DFT results

- Mo3InO9 [P6mm]: vdW-DF-cx DOS within ~0.4 eV of E_F 0.330 states/eV per atom, spin polarisation in the vicinity of the Fermi level 6.99 %, maximum local spin moment 0.105 μ_B
- Zr2FeSi3 [P63/mmc]: PBEsol+DMFT maximum PM-phase persistent d-shell moment 0.359 μ_B, largest instantaneous d-electron local moment 1.711 μ_B, quasiparticle mass enhancement factor m*/m_b 1.229
- Mg8Cu5AuGe2 [C2/m], at 2 GPa: BEEF-vdW DOS within ~0.4 eV of E_F 0.288 states/eV per atom
- YGeTaO6 [P312], -3% biaxial strain parallel to (0001): LDA theoretical smallest direct gap 3.822 eV
- CsCoCl3 [P63/mmc], +2.25% biaxial strain in the (0001) plane: r2SCAN maximum local spin moment 2.615 μ_B, total energy per atom referenced to zero strain 3.280 meV/atom, average in-plane stress (tensile positive) 0.411 GPa; vs experimental value: CsCoCl3 (P63/mmc): ordered moment = 3.11 μB (for Co, extrapolated to 0 K, by neutron diffraction, on a single crystal)
- full-Heusler FeCo2Ga: PBEsol+SOC magnetic moment per atom 1.2 μ_B/atom; vs experimental value: saturation moment per atom = 1.29 μB (at 4.2 or 5 K)
- ScCo2Ga [Cmcm]: MACE-MPA-0 (machine-learned potential) (remark: doubtful: it relaxed to a cell whose proportions differ from the given one's by over 8%; without LO-TO splitting) maximum zone-center phonon frequency (no LO-TO splitting) 237 cm⁻¹
- Mn3Ge [P63/mmc], +0.8% uniaxial strain along [1-100]: PBEsol+DMFT maximum PM-phase persistent d-shell moment 1.598 μ_B, largest instantaneous d-electron local moment 2.454 μ_B, quasiparticle mass enhancement factor m*/m_b 3.704